- antifluorite Na2Se, external pressure of 3 GPa: DFT (PBEsol) effective mass of electrons 0.23 m_0
- Zr2TaC3 (space group P-3m1, #164): DFT (PBEsol) average volume per atom 12.1 A^3/atom
- cubic BAs (space group F-43m, #216), +0.8% uniaxial strain parallel to [001]: DFT (PBEsol) average volume per atom 13.6 A^3/atom [lab value: unstrained BAs (F-43m): volume = 13.63 Å³/atom (diffraction)]
- zincblende AlP (space group F-43m, #216), ε_biax = +0.5% in the (001) plane: DFT (r2SCAN) average volume per atom 20.6 A^3/atom
- SrMoSe4 (space group I41/a, #88): DFT (PBEsol) average volume per atom 28.6 A^3/atom
- γ-VH2 (space group Fm-3m, #225), ε_biax = -0.5% in the (001) plane: PET-OMat-S (machine-learned potential) average volume per atom 6.2 A^3/atom [lab value: unstrained VH2 (Fm-3m): volume = 6.49 Å³/atom (diffraction)]
- PbTa2O6 (space group P-31m): DFT (r2SCAN) hole effective mass (harmonic mean over directions) 0.645 m_0
- LaRu2Si2 (space group I4/mmm): DFT (PBEsol) density of states N(E) averaged over approximately EF ± 0.2 eV 0.436 states/eV per atom, direction-averaged ωp 4.310 eV, in-plane Drude plasma frequency 3.429 eV, Drude ħω_p (c-axis component) 5.676 eV, orientationally averaged ρλ figure of merit 15.37 10⁻¹⁶ Ω m², ρλ figure of merit for basal-plane transport 23.52 10⁻¹⁶ Ω m²
- Al2BP3 (space group Imm2, #44): GLLB-SC computed Eg 1.59 eV
- InB3N4 (space group P-43m, #215): rev-vdW-DF2 computed Eg 3.43 eV
- fcc Pb: DFT (r2SCAN) average volume per atom 30.9 A^3/atom [lab value: volume = 30.32 Å³/atom (diffraction)]
- InBP2 (space group P-4m2, #115): PET-OMAD-S (machine-learned potential) (remark: doubtful: the cell and its end members may not have kept one structure) energy of mixing ΔE_mix (reference states: InP and BP, both in space group F-43m) 351.8 meV atom⁻¹
- GeSiC2 (space group P-4m2): DFT (PBEsol) C13 127.4 GPa, C33 351.1 GPa, C44 213.2 GPa, Voigt-Reuss-Hill Poisson ratio ν_VRH 0.178, empirical-model Hv 25.26 GPa, longitudinal sound speed in the polycrystalline material 9.560 km s⁻¹
- GaAlN2 (space group R-3m, #166): revPBE (remark: doubtful) hole effective mass (harmonic mean over directions) 0.873 m_0
- PtS (space group P42/mmc), +1% uniaxial strain along [001]: GLLB-SC computed Eg 1.19 eV [lab value: PtS (tetragonal, B17, P42/mmc): band gap = 0.64 eV (polycrystal, thermal gap, p-type)]
- PtCuAl (space group P3m1): SevenNet-0 (machine-learned potential) ΔEf -0.43 eV/atom